First-principles data

Crystal & Symmetry & Case & Theory & Remark & Result & experimental value \\
\hline
tetragonal CaIrFeGe2 & I-4m2 & - & GGA-PBEsol & - & computed bandgap 0.00 eV & - \\
trigonal NiAuAl4 & P3m1 & keeping the NiCuAl4 lattice & PBEsol+SOC & doubtful & DOS within ~0.2 eV of E_F 0.309 states/eV per atom & - \\
hexagonal Rb2KAs & P63/mmc & - & HSE & - & computed bandgap 0.49 eV & - \\
cubic CuIr7 & Fm-3m & biaxially strained by -2% in the (001) plane & CHGNet 0.3.0 (machine-learned potential) & - & volume per atom 14.1 Å3/atom & - \\
CrAg3 & Pm-3m & - & DFT-LDA & - & DOS within ~0.2 eV of E_F 0.391 states/eV per atom; avg. Fermi velocity v_F 6.278 10⁵ m/s; degree of spin polarisation around E_F -17.47 %; largest local spin magnetic moment μ_spin 3.456 Bohr magnetons & - \\
trigonal Ta3W2CN4 & P3m1 & keeping the Ta3Zr2CN4 lattice & PET-OMat-S (machine-learned potential) & - & K_0 259 GPa & - \\
tetragonal Ce2Se2BrCl & P-4m2 & ε = +2% along [001], all other strain components zero & GGA-PBEsol & - & mean nearest-neighbour distance 2.988 angstrom; shortest Se–neighbor distance in the first coordination shell 2.971 angstrom; largest Se–ligand distance in the first coordination shell 3.783 angstrom & - \\
nickeline (nickel monoarsenide) & - & biaxially strained by +1.5% in the (10-10) plane & r²SCAN & - & DOS within ~0.2 eV of E_F 0.504 states/eV per atom; avg. Fermi velocity v_F 6.013 10⁵ m/s; elastic strain energy 3.897 meV atom⁻¹; mean in-plane normal stress in the tension-positive convention 2.859 GPa & - \\
orthorhombic ZnNi5 & Cmmm & - & HSE & - & magnetic moment per atom 0.58 μB/atom & - \\
Sc2CrPd9 & P4/mmm & - & PET-OMat-S (machine-learned potential) & - & E_f -0.59 eV per atom & - \\
Sc3FeIn & Pm-3m & - & PET-OMat-S (machine-learned potential) & - & E_f -0.07 eV per atom & - \\
cubic Ni6BBi2 & Fm-3m & - & rev-vdW-DF2 & - & E_f 0.04 eV per atom & - \\
rhombohedral RhCo4NiGa2 & R-3m & - & GGA-PBEsol & - & E_f -0.09 eV per atom & - \\
triclinic C10H16O5 & P1 & - & rVV10 & - & cell parameter a 5.884 angstrom; b lattice parameter 6.716 angstrom; c lattice constant 7.192 angstrom; density ρ 1.430 g/cm³; mean nearest-neighbour distance 1.146 angstrom; shortest H–neighbor distance in the first coordination shell 0.989 angstrom & - \\
Ba2FeMoO6 & P4/mmm & - & GGA-PBEsol & - & magnetic moment per atom 0.35 μB/atom & Ba2FeMoO6 (Fm-3m): net moment 0.39 μB/atom (give or take 0.1, with Fe on 1.5% of the Mo sites, at 5 K, by SQUID magnetometry, on a polycrystal) \\
tetragonal Fe4CoPdNi2 & I4/mmm & - & PET-OMat-S (machine-learned potential) & - & E_f -0.01 eV per atom & - \\
tetragonal Zr2PtPd3Si4 & P-4m2 & - & GGA-PBEsol & - & volume per atom 15.8 Å3/atom & - \\
tetragonal SrPtGa2Pb & I4mm & P = 10 GPa & SevenNet-l3i5 (machine-learned potential) & doubtful: it relaxed to a cell whose proportions differ from the given one's by over 8% & volume per atom 21.5 Å3/atom & - \\
hexagonal MnNiSi & - & - & MACE-MPA-0 (machine-learned potential) & - & volume per atom 11.5 Å3/atom & - \\
orthorhombic Mg5Cd3 & Cmmm & keeping the Mg5Ag3 lattice & BEEF-vdW & - & DOS within ~0.2 eV of E_F 0.312 states/eV per atom & - \\
cubic MgTi2O4 & - & - & DFT-LDA & - & DOS within ~0.4 eV of E_F 0.593 states/eV per atom; largest local spin magnetic moment μ_spin 0.000 Bohr magnetons & - \\
MgLi8 & I4/mmm & - & HSE & - & E_f -0.02 eV per atom & - \\
tetragonal Rh4InAl3 & P4/mmm & -3% biaxial strain in (001), no Poisson relaxation & DFT-LDA & - & DOS within ~0.2 eV of E_F 0.294 states/eV per atom & - \\
In2Ga2P3As & R3m & - & r²SCAN & - & volume per atom 23.6 Å3/atom & - \\
Mg3CrO6 & R3 & on the lattice of Mg3MoO6 & r²SCAN & - & computed minimum vertical band gap 1.029 eV & - \\
trigonal Ru4PtNi & P3m1 & - & HSE & - & volume per atom 13.2 Å3/atom & - \\
C22H25Br2NO2S2Pb & P-1 & - & HSE06+D3(BJ) & doubtful: the cell isn't fully relaxed & computed bandgap 2.58 eV & - \\
Na5CuAs2 & R-3m & - & MACE-MPA-0 (machine-learned potential) & - & E_f -0.37 eV per atom & - \\
hexagonal KIBr2 & P63/mmc & - & HSE & - & computed bandgap 2.88 eV & - \\
trigonal carborundum & P3m1 & -1% uniaxial deformation along [1-100] & r²SCAN & - & volume per atom 10.3 Å3/atom & unstrained SiC (R3m): volume 10.34 Å³/atom (diffraction) \\
triclinic Ag4Hg2Si2SeSTe6 & P1 & - & GGA-PBEsol & - & E_f -0.11 eV per atom & - \\
cubic CdScPdNi & F-43m & - & DFT-LDA & - & volume per atom 15.2 Å3/atom & - \\